Calculated properties

| Formula | Space group | Functional | Result | measured |
|---|---|---|---|---|
| brownmillerite Sr2Co2O5 | Ima2 | r2SCAN+U | spin moment of cobalt 2.77 Bohr magnetons; spin moment of oxygen 0.24 Bohr magnetons | ordered moment 3.12 μB (for Co, give or take 0.13, the larger of two, on the octahedral site, at 10 K, by neutron diffraction, on a powder) |
| linnaeite (Co3S4) | - | r2SCAN | spin moment of cobalt 2.02 Bohr magnetons | - |